Calculated properties

Hf3N4 (Fd-3m), neutral Hf vacancy (6-fold site), 28-atom cell by HSE (remark: doubtful: the moment doesn't fit the electron count, so bands are partly filled on this k-mesh) => theoretical widest DOS gap near the Fermi level E_F 0.921 eV, theoretical HOMO-LUMO energy gap ΔE_HL 0.000 eV, cell spin magnetic moment 2.5 Bohr magnetons, highest spin moment of any atom 0.287 Bohr magnetons; vs measured: undoped Hf3N4 (cubic Th3P4 type, I-43d): band gap 1.8 eV (nearly direct; spectroscopy combined with theory, soft X-ray spectroscopy)
Zn₄Si₃GeN₈ (P1, #1) by mBJ => theoretical widest DOS gap near the Fermi level E_F 4.122 eV, theoretical HOMO-LUMO energy gap ΔE_HL 4.122 eV
SnPbO₂ (P4/nmm, #129) by HSE => theoretical widest DOS gap near the Fermi level E_F 1.135 eV, theoretical HOMO-LUMO energy gap ΔE_HL 1.135 eV
ordered Mg₀.₅Zn₀.₅O (P3m1, #156) by HSE => theoretical widest DOS gap near the Fermi level E_F 3.394 eV, theoretical HOMO-LUMO energy gap ΔE_HL 3.394 eV; vs measured: Mg0.5Zn0.5O (alloy): band gap 4.5 eV (film, metastable solid solution)
zirconium trisulphide (P2₁/m, #11), N dopant on a S site (NS) (site 3 of 3), (001)-oriented, in-plane biaxial strain of +2%, 1 of 24 sites doped by DFT-LDA => theoretical widest DOS gap near the Fermi level E_F 0.565 eV, theoretical HOMO-LUMO energy gap ΔE_HL 0.292 eV; vs measured: undoped ZrS3 (monoclinic, P21/m): optical gap 2.17 eV (single crystal, optical transmission)
zirconium chloronitride (R-3m, #166) by LAK => theoretical widest DOS gap near the Fermi level E_F 2.204 eV, theoretical HOMO-LUMO energy gap ΔE_HL 2.204 eV; vs measured: band gap 2.5 eV
K₂AgBi (Cmcm, #63) by r²SCAN => theoretical widest DOS gap near the Fermi level E_F 1.206 eV, theoretical HOMO-LUMO energy gap ΔE_HL 1.206 eV
wurtzite GaP (P63mc), neutral Ga-on-P antisite, 36-atom cell by DFT-LDA => theoretical widest DOS gap near the Fermi level E_F 0.744 eV, theoretical HOMO-LUMO energy gap ΔE_HL 0.000 eV; vs measured: GaP (P63mc): band gap 2.19 eV (nanostructure, film, 10 K, photoluminescence excitation)
3R-MoSSe (R3m), Sb substituting for Se, 8.33% Sb by GFN1-xTB (tight binding) => theoretical widest DOS gap near the Fermi level E_F 1.082 eV, theoretical HOMO-LUMO energy gap ΔE_HL 0.000 eV; vs measured: MoSSe (Janus 1H monolayer, P3m1): optical gap 1.75 eV (monolayer, 77 K, photoluminescence)
SrAlSnH (P3m1, #156) by r²SCAN => theoretical widest DOS gap near the Fermi level E_F 0.867 eV, theoretical HOMO-LUMO energy gap ΔE_HL 0.867 eV
ordered Hf₀.₂₅Zr₀.₇₅O₂ (Pmm2, #25), Sc dopant on a Zr site (ScZr) (site 2 of 2), substituted fraction x = 1/6 by r²SCAN => theoretical widest DOS gap near the Fermi level E_F 4.651 eV, theoretical HOMO-LUMO energy gap ΔE_HL 0.000 eV
spinel cobalt(II) chromite (Fd-3m, #227), neutral missing Co atom (VCo), 28 atoms per supercell by r2SCAN0 => theoretical widest DOS gap near the Fermi level E_F 3.317 eV, theoretical HOMO-LUMO energy gap ΔE_HL 0.000 eV, cell spin magnetic moment 13 Bohr magnetons, highest spin moment of any atom 2.848 Bohr magnetons; vs measured: undoped CoCr2O4 (Fd-3m): band gap 2.5 eV (single crystal, 10 K, optical conductivity onset from reflectivity)